Computed values

crystal	space group	case	measured	method	remark	result
LiAgNb2Te6	C2/m	-	-	PET-OMat-S (machine-learned potential)	-	shear modulus (Hill average) 18.69 GPa; Young's modulus (Hill average) 49.25 GPa; highest zone-centre vibration of the computed cell 402.9 cm⁻¹
chalcopyrite CuTlSe2(110) surface	-	4.1 Å film	-	revPBE	-	ionization potential 4.71 eV
ilmenite CdSnO3(0001) surface	-	9.9 Å film	-	GGA-PBE	-	ionization potential 6.23 eV
YCoGa5	P4/mmm	neutral Co vacancy, 28-atom cell	-	GGA-PBE	-	mean outward shift of the defect site's first shell of neighbours -0.050 Å; largest shift of a host atom 0.053 Å
CsRbI2	R-3m	(11-20) surface, 10.8 Å film	-	GGA-PBE	-	theoretical band gap 3.43 eV
GaAlS3	C2/m	(100) surface, 15.1 Å film	-	HSE06@PBE	-	ionization potential 6.92 eV
rock salt AgCl(001) surface	-	14.0 Å film	AgCl (Fm-3m): electron affinity = 3 eV	GGA-PBE	-	electron affinity 4.50 eV
GaAlO3	R-3	Zn substituting for Al, 25% Zn	-	GGA-PBEsol	-	net spin moment of the cell 0.999 μB; largest spin moment on one atom 0.108 μB
In3Ga3P2Sb4	P2	lead-on-indium substitution (next to 4 Sb), 1 in 6	-	GGA-PBE	doubtful	substitution energy 0.67 eV
Zr2CS MAX phase	P63/mmc	-	a = 3.412, c = 12.145 Å (powder XRD), density = 6.2 g/cm³ (theoretical density from lattice parameters)	GGA-PBEsol	-	lattice constant a 3.386 Å; lattice constant c 12.10 Å; density 6.262 g/cm³; mean distance to the nearest neighbour 2.394 Å; shortest distance between two atoms 2.307 Å
CdI2-type HfSe2	-	nanosheet, 3 layers	bulk HfSe2 (CdI2 type, P-3m1): band gap = 1.13 eV (indirect, optical absorption)	PBE+D3(BJ)	-	theoretical band gap 0.38 eV
MgZnO2	P3m1	(11-20) surface, 6.6 Å film	-	PET-MAD-S 1.6 (machine-learned potential)	-	surface energy 1.34 J/m²
Ba2SrTi3O9	Pm	nitrogen-on-oxygen substitution (site 1 of 9), 5.56% N	-	GGA-PBE	-	lattice constant a 3.988 Å; lattice constant b 3.945 Å; lattice constant c 12.70 Å; mean distance from the doped site to its nearest neighbour 2.049 Å; change in volume per atom 1.815 %
half-Heusler CdCuSb	-	-	a = 6.262 Å (cubic fluorite-like)	GGA-PBE	-	lattice constant a 6.375 Å
Mg2CdZn3O6	C2	-	-	GGA-PBE	-	mean electron mass 0.21 electron masses
LiVO2(11-20) surface	R-3m	4.1 Å film	-	AM05	-	work function 2.83 eV
In	I4/mmm	Zn substituting for In, 1 in 27	-	LDA	-	density of states within about 0.4 eV of the Fermi level 0.441 states/eV per atom
FeB-type HfSi(100) surface	-	10.3 Å film	-	GGA-PBE	-	density of states within about 0.2 eV of the Fermi level 0.510 states/eV per atom
HfIr3	Pm-3m	(111) surface, 9.1 Å film	-	GGA-PBE	-	density of states within about 0.2 eV of the Fermi level 1.068 states/eV per atom
ordered LiTa0.5Nb0.5O3	R-3	-	-	SevenNet-0 (machine-learned potential)	-	elastic Debye temperature 555.5 K
Al2InGa9N12	Cm	-	-	GGA-PBEsol	-	density 5.799 g/cm³; mean distance to the nearest neighbour 1.930 Å; lattice constant a 11.78 Å; lattice constant b 9.600 Å; lattice constant c 5.533 Å; β of the conventional cell 118.0 °
fcc Al(001) surface	-	16.1 Å film	Al (Fm-3m): mean surface energy = 1.1 J/m² (300 K, approximate)	GGA-PBE	-	surface energy 0.94 J/m²
rock-salt TiN	Fm-3m	(001) surface, 10.5 Å film	TiN (Fm-3m): work function = 4.5 eV	GGA-PBE	-	work function 2.86 eV
Pb2CaWO6	I4/m	-	-	GGA-PBEsol	-	hole mass (harmonic mean over directions) 0.732 m_e; highest zone-centre vibration of the computed cell 805.8 cm⁻¹